Simulation summary

TiSi [Cmmm]
functional: PET-OMat-S (machine-learned potential)
volume: 14.6 Å³ per atom

rock-salt BaS, +1% (001) biaxial strain
functional: DFT-PBEsol
volume: 32.7 Å³ per atom
measured: unstrained BaS (Fm-3m): volume = 32.58 Å³/atom (diffraction)

GeSb2Te4 [I-4m2], P = 0.5 GPa
functional: DFT (LDA)
volume: 29.9 Å³ per atom

GaIn3O6 [R3]
functional: MACE-MPA-0 (machine-learned potential)
volume: 12.3 Å³ per atom

Hf3CN2 [C2/m], -2% biaxial strain in the (001) plane
functional: DFT-PBEsol
volume: 11.3 Å³ per atom

Ag2LaLi [P4/mmm]
functional: PET-OMAD-S (machine-learned potential)
volume: 22.9 Å³ per atom

LiLa2FeO6 [R-3], -1.2% biaxial strain in the (0001) plane
functional: DFT (r2SCAN)
volume: 11.0 Å³ per atom

Ni2Ge [P63/mmc], P = 3 GPa
functional: DFT-PBEsol
volume: 11.3 Å³ per atom

CuSn3O4 [P4mm]
functional: PBE+D3(BJ)
volume: 16.4 Å³ per atom

FeB-type HfSi
functional: DFT-PBEsol
volume: 16.7 Å³ per atom
measured: volume = 16.97 Å³/atom (diffraction)

RuTiSr2O6 [I4/m], -1.6% (001) biaxial strain
functional: DFT-PBEsol
volume: 11.6 Å³ per atom

ScCuO2 [P4/mmm]
functional: DFT (LDA)
volume: 9.9 Å³ per atom
measured: ScCuO2 (P63/mmc): volume = 12.79 Å³/atom (250 K, diffraction)

SiSbAsO7 [P63], P = 5 GPa
functional: SevenNet-l3i5 (machine-learned potential)
volume: 13.4 Å³ per atom

NiFe [Pmmn]
functional: MEAM (force field)
volume: 11.5 Å³ per atom
measured: NiFe (P4/mmm): volume = 11.49 Å³/atom (diffraction)

SnZnLi2S4 [I-42m]
functional: MACE-MPA-0 (machine-learned potential)
volume: 21.7 Å³ per atom

Co4Ni4Si3Ge [Pm], +2% uniaxial strain along [010]
functional: PET-OMat-S (machine-learned potential)
volume: 11.1 Å³ per atom